Computed values

DFT-LDA gives iron tribromide (R-3) a net spin moment of 0.00 μB/atom.
DFT (PBEsol) predicts that PbHgSeTe (P4/mmm) (at 4 GPa) has an a-axis lattice constant of 4.271 Å, a c of 5.802 Å, a density of 9.641 g/cm³, an average nearest-neighbor distance ⟨dNN⟩ of 2.901 Å, a minimum first-shell coordination distance d_min of Hg of 2.901 Å and a maximum first-shell bond length around mercury of 3.020 Å.
MACE-MPA-0 (machine-learned potential) predicts that Al2Co (P4/mmm) has a bulk modulus of 132 GPa.
PBE+D3(BJ) gives NbWS2Se2 (P3m1) an a-axis lattice constant of 3.285 Å, a c of 12.34 Å, a density of 7.182 g/cm³ and an average nearest-neighbor distance ⟨dNN⟩ of 2.477 Å.
DFT-LDA gives PbMnCl6 (Pmma) (on the lattice of PbTiCl6) a calculated energy gap of 0.00 eV.
SevenNet-l3i5 (machine-learned potential) predicts that Ni3Pd (P63/mmc) has a bulk modulus of 190 GPa.
r2SCAN meta-GGA predicts that H4MnO2Br2 (C2/m) (+3% uniaxial strain along [010], other dimensions held) (remark: not the ground state) has a harmonic average of the effective mass of holes over crystal directions of 1.537 mₑ, a maximum local spin moment of 4.549 μB, a strain energy of 1.139 meV per atom and a σ (uniaxial, tension positive) of 1.073 GPa.
r2SCAN meta-GGA predicts that PtPd3Ge2Si2 (Pm) (+2.25% shear strain between [010] and [001]) has a density of states within about 0.2 eV of the Fermi energy of 0.235 states/eV per atom, a strain energy of 1.927 meV per atom and a shear stress σs of 1.719 GPa.
PET-OMAD-S (machine-learned potential) predicts that PdHg7 (Pmm2) (remark: without LO-TO splitting) has a highest optical phonon frequency at Γ of 185 cm⁻¹.
DFT (PBE) predicts that HfZr2N3 (I4/mmm) (+1% biaxial strain in the (100) plane) (remark: doubtful: the k-mesh, or the interpolation on it, may be too coarse) has a density of states within about 0.2 eV of the Fermi energy of 0.306 states/eV per atom.
DFT-LDA gives CoPtNi (P3m1) a calculated energy gap of 0.00 eV.
DFT (PBEsol) predicts that LaFe2P2 (I4/mmm) (at 2.5 GPa) has a density of states within about 0.2 eV of the Fermi energy of 0.683 states/eV per atom.
PET-OMat-S (machine-learned potential) predicts that NbNiAl2 (I-4m2) has a formation enthalpy of -0.28 eV atom⁻¹.
DFT-LDA predicts that GeSi4C (Imm2) has an a-axis lattice constant of 3.564 Å, a cell length b of 3.630 Å, a c of 15.47 Å, a density of 3.268 g/cm³, an average nearest-neighbor distance ⟨dNN⟩ of 2.166 Å and a minimum first-shell coordination distance d_min of Ge of 2.113 Å.
r2SCAN meta-GGA gives BaCa3Al2Nb2O12 (I4mm) (remark: doubtful) an effective mass of electrons of 0.43 mₑ.
PBE+U predicts that K2NaCr3F12 (R-3m) has a formation enthalpy of -3.09 eV atom⁻¹.
r2SCAN+D3(BJ) predicts that Ga8Se5S3 (P3m1) (+1% biaxial strain in the (0001) plane) has a cell volume per atom of 23.8 Å^3/atom.
Measurements on unstrained Si (Fd-3m) find a volume of 20.02 Å³/atom (298 K, diffraction). DFT-LDA gives simple cubic elemental silicon (-1% biaxial strain in the (111) plane) a cell volume per atom of 15.6 Å^3/atom.
DFT (PBEsol) predicts that BiRuO3 (R3c) has a minimum optical phonon frequency ω_min at the Γ point (imaginary modes negative) of 85.15 cm⁻¹.
DFT (PBEsol) gives TiNbCo4 (Pmma) (remark: doubtful) a net spin moment of 0.23 μB/atom.
DFT (PBE) gives Ba2AlTaO6 (P4/mmm) a stiffness matrix element C33 of 202.3 GPa, a stiffness matrix element C44 of 119.7 GPa, an isotropic Poisson ratio (VRH) of 0.225, an aggregate compressional wave velocity VP of 6.357 km/s, a polycrystalline transverse sound velocity of 3.788 km/s and a θD from the mean sound velocity of 527.1 K.
r2SCAN meta-GGA predicts that MgAc4HgGe2 (R-3m) has a density of 8.407 g/cm³, an average nearest-neighbor distance ⟨dNN⟩ of 3.405 Å, an a-axis lattice constant of 5.631 Å, a c of 27.58 Å and an avg. NN distance at the Mg site (14 neighbors) of 3.680 Å.
DFT (PBEsol) gives Li4AgBr5 (I4/mmm) a calculated energy gap of 1.49 eV.
DFT (PBEsol) predicts that hafnium titanate (I-4m2) (+0.75% shear strain between [110] and [001]) (remark: doubtful: the cells may differ in a second way, such as a distortion that only some of them made, so their differences needn't come from the stated change) has an effective mass of electrons of 0.96 mₑ.
DFT (PBE) gives IrPtAgAl (P4mm) (on the lattice of CoPtAgAl) a basal-plane ρλ of 8.350 10⁻¹⁶ Ω m² and a ρ0 × λ (∥ c) of 15.84 10⁻¹⁶ Ω m².
r2SCAN meta-GGA gives Y2InGaO6 (P-6m2) a cell volume per atom of 13.3 Å^3/atom.
r2SCAN+rVV10 predicts that a nanosheet of vanadium(IV) selenide has a net spin moment of 0.30 μB/atom.
HSE06@PBE predicts that Mo4SSe7 (P3m1) (-2.4% biaxial strain in the (0001) plane) has a calculated energy gap of 1.11 eV.
DFT (PBE) gives Li2MnFeO4 (P2) a net spin moment of 0.00 μB/atom.
DFT-LDA gives GaAl5P6 (Cm) (+3% biaxial strain in the (100) plane) an effective mass of electrons of 0.37 mₑ.
PBE+D3(BJ) gives Ga4SeS3 (P3m1) an effective mass of electrons of 0.18 mₑ.
Experimentally, TiO2 (P42/mnm) has a volume of 10.40 Å³/atom (diffraction). PET-MAD-S 1.6 (machine-learned potential) gives fluorite titanium(IV) oxide a cell volume per atom of 9.2 Å^3/atom.